Computed values

Q: What does r²SCAN+U give for Ag2Mn3O8 (R-3m)?
A: The cell volume per atom is 11.4 Å³ per atom.

Q: What does r2SCAN give for Be2LaH7 (P1)?
A: The cell volume per atom is 9.1 Å³ per atom.

Task: estimate the r2SCAN result for FeMnScGe (F-43m).
Answer: cell volume per atom 14.6 Å³ per atom

Task: estimate the r2SCAN result for BaSiB2O6 (Cc).
Answer: cell volume per atom 11.0 Å³ per atom

Q: What does r2SCAN give for CsLi2Sb (Fm-3m)?
A: The cell volume per atom is 28.4 Å³ per atom.

Q: What does r²SCAN+D4 give for SeCl4SO3 (R-3)?
A: The cell volume per atom is 21.8 Å³ per atom.

When CrMo2S4 (Cc) is measured, the volume is 16.10 Å³/atom (diffraction).
Task: estimate the r²SCAN+rVV10 result for CrMo2S4 (C2/m).
Answer: cell volume per atom 16.1 Å³ per atom

Task: estimate the r2SCAN result for Ta2Ti5Be3N9 (R3m).
Answer: cell volume per atom 9.1 Å³ per atom

Task: estimate the r²SCAN+rVV10 result for VRbO2F (Pmm2).
Answer: cell volume per atom 15.0 Å³ per atom

Experiment gives Be4Si2O9H2 (Cmc21) a volume of 8.94 Å³/atom (diffraction).
Q: What does r²SCAN+rVV10 give for Be4Si2O9H2 (Imm2)?
A: The cell volume per atom is 9.8 Å³ per atom.

In experiments on Zn4NaAs3 (R-3m), the volume is 20.61 Å³/atom (200 K, diffraction).
Q: What does r2SCAN give for Zn4NaAs3 (R-3m)?
A: The cell volume per atom is 20.2 Å³ per atom.

Experiment gives BPO4 (P3121) a volume of 9.48 Å³/atom (diffraction).
Task: estimate the r2SCAN result for quartz-type BPO4 (P3_121).
Answer: cell volume per atom 9.6 Å³ per atom

Q: What does r2SCAN give for CoNpP (P-6m2)?
A: The cell volume per atom is 17.2 Å³ per atom.

Q: What does PBEsol give for K2RhAs2 (Cmcm)?
A: The cell volume per atom is 26.3 Å³ per atom.

As measured, P4O10 (Pnma) has a volume of 11.50 Å³/atom (233 K, diffraction).
Task: estimate the r²SCAN+D4 result for P4O10 (I-43m).
Answer: cell volume per atom 16.6 Å³ per atom

Q: What does r2SCAN give for In2Eu6HCl (Fm-3m)?
A: The cell volume per atom is 29.5 Å³ per atom.

Task: estimate the r2SCAN result for CsWSbO6 (Imma).
Answer: cell volume per atom 15.2 Å³ per atom

Q: What does r²SCAN+U give for MgV3O4 (R-3m)?
A: The cell volume per atom is 9.8 Å³ per atom.

Task: estimate the r²SCAN+U+rVV10 result for MnZn3O4 (R3m).
Answer: cell volume per atom 12.0 Å³ per atom

Task: estimate the PBE result for HfLiRbF6 (F-43m).
Answer: cell volume per atom 16.4 Å³ per atom

Q: What does r²SCAN+U give for Mo2VAlO6 (R3)?
A: The cell volume per atom is 10.6 Å³ per atom.

Task: estimate the r2SCAN result for AlBe2B2 (I4/mmm).
Answer: cell volume per atom 8.2 Å³ per atom

Q: What does r²SCAN+U give for K13Fe4O17 (I-4)?
A: The cell volume per atom is 19.1 Å³ per atom.

Task: estimate the r2SCAN result for Pb3PtNa2 (Cmcm).
Answer: cell volume per atom 27.7 Å³ per atom